First-principles data

| formula | space group | case | method | remark | result | measured |
|---|---|---|---|---|---|---|
| tetragonal BeHg$_{3}$S$_{4}$ | I$\bar{4}$2m | biaxial ε$_{∥}$ = -1%, (001) plane | r2SCAN | - | volume 22 Å3/atom | - |
| hexagonal Y$_{5}$Mg | P$\bar{6}$m2 | at the lattice parameters of Ca$_{5}$Mg | HSEsol+SOC | - | calculated electronic band gap 0.0 eV | - |
| trigonal LaMnNbO$_{6}$ | P312 | - | MS0 | - | ΔH$_{f}$ -3.0 eV per atom | - |
| triclinic Mn$_{2}$AsPSe$_{8}$ | P$\bar{1}$ | - | vdW-DF-cx | - | magnetization M 0.4 Bohr magnetons per atom | - |
| monoclinic VMoSi$_{3}$Ge | Cm | biaxial ε$_{∥}$ = +4.5%, (100) plane | PET-MAD-S 1.6 (machine-learned potential) | without LO-TO splitting | maximum zone-center phonon frequency (no LO-TO splitting) 399 cm-1 | - |
| GaScIn2N4 | Cm | +2% biaxial strain in the (100) plane, other dimensions held | r2SCAN | - | minimum optical phonon frequency ω$_{min}$ at the Γ point (imaginary modes negative) -28.10 cm-1 | - |
| monoclinic ordered Ge$_{0.4}$Si$_{0.6}$ | Cm | - | r²SCAN+rVV10 | - | ΔH$_{f}$ 0.0 eV per atom | - |
| orthorhombic CsPbBr$_{3}$ | - | - | PET-OMat-S (machine-learned potential) | - | volume 40 Å3/atom | volume = 39.83 Å³/atom (diffraction) |
| cubic SrLaIr$_{4}$ | F$\bar{4}$3m | - | r2SCAN | without LO-TO splitting | maximum zone-center phonon frequency (no LO-TO splitting) 186 cm-1 | - |
| rhombohedral Rb$_{2}$AuBr | R$\bar{3}$m | at the lattice parameters of Rb$_{2}$AuCl | PBEsol | - | calculated electronic band gap 2.7 eV | - |
| trigonal BeZnS$_{2}$ | P3m1 | uniaxial strain ∥ [1$\bar{1}$00]: -3%, transverse dimensions constant | WC | - | strain energy 7.513 meV per atom; σ$_{uniaxial}$ (tensile > 0) -4.529 GPa | - |
| monoclinic ZnAsS$_{3}$ | C2/m | - | DD-r²SCANH | - | calculated electronic band gap 3.0 eV | - |